First-principles data

Compound	Symmetry	Case	expt.	Method	Remark	Result
B1 CsI	-	-	a = 7.66 Å (β, rock-salt); CsI (CsCl type, Pm-3m): density 4.51 g/cm³	DFT (PBEsol)	-	unit-cell edge length a 7.650 Å; volumetric mass density 3.855 g cm⁻³; average nearest-neighbor distance 3.825 Å; mean interatomic distance between cesium and its 6 nearest neighbouring atoms 3.825 Å
ZrV2B6	No. 166	-	-	DFT (PBEsol)	-	average DOS within approximately ±0.4 eV of the Fermi level 0.399 states/eV per atom; VRH shear modulus G 225.2 GPa; aggregate Young's modulus Y (VRH) 529.2 GPa; maximum zone-centre vibrational frequency of the computational cell 935.7 1/cm; ZrB2–VB2 mixing energy (P6/mmm endmembers as reference) 98.20 meV per atom; isotropic Poisson ratio (VRH) 0.175
ordered InAs0.75Sb0.25	No. 156	-	-	DFT (PBEsol)	-	volumetric mass density 5.611 g cm⁻³; average nearest-neighbor distance 2.661 Å; unit-cell edge length a 4.375 Å; unit-cell edge length c 14.39 Å; avg. NN distance at the In site (4 neighbors) 2.687 Å
beta-AgI	No. 186	at 2 GPa	AgI (B3, F-43m) at ambient pressure: longitudinal speed of sound 2.28 km/s (polycrystal), transverse speed of sound 0.86 km/s (polycrystal); AgI (P63mc) at ambient pressure: C44 3.73 GPa (295 K); AgI (wurtzite, P63mc) at ambient pressure: C33 35.4 GPa (298 K); AgI (β, P63mc) at ambient pressure: Poisson's ratio 0.4, Debye temperature 116 K (single crystal)	DFT (PBEsol)	-	C33 57.35 GPa; C44 3.69 GPa; isotropic Poisson ratio (VRH) 0.451; isotropic aggregate VP 2.872 km s⁻¹; polycrystalline transverse sound velocity 0.861 km s⁻¹; elastic-constant Debye temperature TD 92.20 K
TaWMoAl	F-43m	-	-	DFT (PBEsol)	without LO-TO splitting	ω_max(Γ) 320 1/cm
beta-cristobalite SiO2	No. 122	+2% uniaxial strain along [001]	unstrained SiO2 (amorphous, fused quartz): thermal conductivity 1.38 W/(m K) (300 K); unstrained SiO2 (phase not stated): thermal conductivity 10.7 W/(m K) (single crystal, along c, 323 K); unstrained SiO2 (quartz, P3121): thermal conductivity 7.243 W/(m K) (single crystal, in the basal plane, 273 K)	DFT (PBEsol)	doubtful	average lattice thermal conductivity at room temperature 10.03 W m⁻¹ K⁻¹; lattice thermal conductivity κ⊥ (normal to c) at room temperature 10.05 W m⁻¹ K⁻¹; lattice contribution to the c-axis thermal conductivity at room temperature 9.993 W m⁻¹ K⁻¹; Tr(κL)/3 at room temperature with zero isotopic mass variance 10.05 W m⁻¹ K⁻¹
ZnSiO3	No. 167	-	ZnSiO3 (C2/c): volume 11.05 Å³/atom (diffraction)	DFT (PBEsol)	-	average volume per atom 10.6 Å^3/atom
B2 RbCl	-	on the lattice of CsCl	unstrained RbCl (Fm-3m): refractive index 1.494 (at 589 nm); unstrained RbCl (rock-salt, Fm-3m): electronic permittivity 2.19 (square of optical refractive index)	DFT (PBE)	-	ε∞ (isotropic average) 2.410; zero-frequency electronic refractive index (directional average) 1.552; birefringence (ne − no) 0.000
argutite (GeO2)	-	-	C33 599.4 GPa (single crystal, ultrasonics), C44 161.5 GPa (single crystal, ultrasonics), Poisson's ratio 0.256 (rutile, 293 K, Hill average of single-crystal elastic constants, ultrasonic pulse), longitudinal speed of sound 8.56 km/s (rutile, 298 K), transverse speed of sound 4.9 km/s (rutile, 298 K)	DFT (PBEsol)	-	C33 534.1 GPa; C44 142.0 GPa; maximum zone-centre vibrational frequency of the computational cell 817.3 1/cm; isotropic Poisson ratio (VRH) 0.258; isotropic aggregate VP 8.134 km s⁻¹; polycrystalline transverse sound velocity 4.646 km s⁻¹
Al3PSb2	No. 119	-	-	DFT (PBEsol)	-	unit-cell edge length a 4.186 Å; unit-cell edge length c 17.75 Å; volumetric mass density 3.794 g cm⁻³; average nearest-neighbor distance 2.535 Å
TiTaNbC3	No. 107	-	-	PET-OMAD-S (machine-learned potential)	-	C44 125.1 GPa; isotropic Poisson ratio (VRH) 0.255; isotropic aggregate VP 7.274 km s⁻¹; polycrystalline transverse sound velocity 4.174 km s⁻¹; elastic-constant Debye temperature TD 627.4 K
NbWC	P4/nmm	-	-	SevenNet-0 (machine-learned potential)	-	heat of formation -0.39 eV per atom